DFT results

crystal	space group	system	functional	remark	result	experiment
NiPd2Fe	No. 123	-	LDA (VWN)	-	mean density of states in a window of roughly ±0.4 eV centred on EF 1.030 states/eV per atom; spin polarization ratio near the Fermi energy -59.99 %; largest local magnetic moment (spin contribution) 3.089 μ_B	-
2H-TaS2	No. 194	Sn incorporated on the S sublattice (Sn(S)), 1 in 16	rVV10	doubtful: the average over energy may be far from the value at the Fermi level itself, and can even change the other way	mean density of states in a window of roughly ±0.4 eV centred on EF 0.570 states/eV per atom	-
HfRhNi2	No. 123	neutral C at an interstitial site (C(i)), 32-atom cell	r²SCAN	-	mean density of states in a window of roughly ±0.4 eV centred on EF 0.581 states/eV per atom; total magnetization of the cell 0.000 μ_B; largest local magnetic moment (spin contribution) 0.000 μ_B	-
SrMg2Rh	Cmcm	Ca substituting for Mg, 1 in 16	PBEsol	-	mean density of states in a window of roughly ±0.4 eV centred on EF 0.515 states/eV per atom	-
AuCu2GeTe4	No. 121	neutral Cu vacancy (V(Cu)), 32-atom cell	PBEsol	-	mean density of states in a window of roughly ±0.4 eV centred on EF 0.483 states/eV per atom	-
PdPt5AlIn	Immm	-	SCAN+rVV10	-	mean density of states in a window of roughly ±0.4 eV centred on EF 0.574 states/eV per atom; formation energy referenced to the Fm-3m phases of Pd6AlIn and Pt6AlIn -5.159 meV atom⁻¹	-
TaMoS2Se2	No. 156	I incorporated on the Se sublattice (I(Se)) (site 1 of 4), 1 in 12	LDA	-	mean density of states in a window of roughly ±0.4 eV centred on EF 0.461 states/eV per atom	-
Mg5HfAu6	No. 2	neutral Hf on the Mg site (Hf(Mg)) (site 1 of 3), 24-atom cell	r²SCAN	-	mean density of states in a window of roughly ±0.4 eV centred on EF 0.391 states/eV per atom	-
Mn2BiTe	No. 187	-	r²SCAN	doubtful: it relaxed to a cell whose proportions differ from the given one's by over 8%	mean density of states in a window of roughly ±0.4 eV centred on EF 0.416 states/eV per atom; spin polarization ratio near the Fermi energy 21.76 %; largest local magnetic moment (spin contribution) 4.446 μ_B	-
YIr2Si2	P4/nmm	neutral Si vacancy (5-fold site), 30-atom cell	PBEsol	-	mean density of states in a window of roughly ±0.4 eV centred on EF 0.512 states/eV per atom	-
HfFeB4	No. 65	-	rMS-RPBEl	-	mean density of states in a window of roughly ±0.4 eV centred on EF 0.312 states/eV per atom	-
Hf2W2C3Si	No. 194	P incorporated on the C sublattice (P(C)) (next to 6 W), 16.7% P	mBEEF	-	mean density of states in a window of roughly ±0.4 eV centred on EF 0.364 states/eV per atom	-
Ti3Mo2Si3	No. 38	Sn incorporated on the Si sublattice (Sn(Si)) (site 4 of 4), 16.7% Sn	r²SCAN	-	mean density of states in a window of roughly ±0.4 eV centred on EF 0.669 states/eV per atom	-
Sc3AgIn2	No. 164	Cd incorporated on the Ag sublattice (Cd(Ag)), 1 in 6	r²SCAN	-	mean density of states in a window of roughly ±0.4 eV centred on EF 0.738 states/eV per atom	-
Heusler Co2FeSi	-	-	HSE06	-	mean density of states in a window of roughly ±0.4 eV centred on EF 0.111 states/eV per atom; spin polarization ratio near the Fermi energy 99.94 %; largest local magnetic moment (spin contribution) 3.217 μ_B	ordered moment = 2.6 μB (L2_1 full Heusler, for Fe, 300 K, XMCD at L2)
Y6RhTe2	No. 157	Cl incorporated on the Te sublattice (Cl(Te)), 1 in 6	PBEsol	doubtful: this method may have relaxed the cell to another structure than the given one	mean density of states in a window of roughly ±0.4 eV centred on EF 1.007 states/eV per atom	-
Sc2GeTe	No. 166	As incorporated on the Te sublattice (As(Te)), 1 in 7	r²SCAN	-	mean density of states in a window of roughly ±0.4 eV centred on EF 0.247 states/eV per atom	-
MoSi2	No. 62	-	MS-B86bl	-	mean density of states in a window of roughly ±0.4 eV centred on EF 0.102 states/eV per atom	-
Co2Pt6Ni4Al11Cd	Cm	-	PBEsol	not the ground state	mean density of states in a window of roughly ±0.4 eV centred on EF 0.438 states/eV per atom; spin polarization ratio near the Fermi energy -9.46 %; largest local magnetic moment (spin contribution) 0.833 μ_B	-
Ag2Cu3Al2	No. 156	-	SCAN+rVV10	doubtful: the k-mesh, or the interpolation on it, may be too coarse	mean density of states in a window of roughly ±0.4 eV centred on EF 0.230 states/eV per atom	-
TiAg3Zn12	P4/mmm	Au substituting for Ag (site 1 of 2), 1 in 6	vdW-DF2	-	mean density of states in a window of roughly ±0.4 eV centred on EF 0.298 states/eV per atom	-
VMo3Ge5Si3	Pm	neutral Si vacancy (next to 3 Ge, 4 Mo, 2 Si and 1 V), 24-atom cell	HSE06	-	mean density of states in a window of roughly ±0.4 eV centred on EF 0.311 states/eV per atom	-
HfZrC2	P-3m1	neutral Zr interstitial, 36-atom cell	r²SCAN	-	mean density of states in a window of roughly ±0.4 eV centred on EF 0.197 states/eV per atom	-
Sc2TaC2	No. 15	-	r2SCAN+D3(BJ)-ATM	-	mean density of states in a window of roughly ±0.4 eV centred on EF 0.373 states/eV per atom	-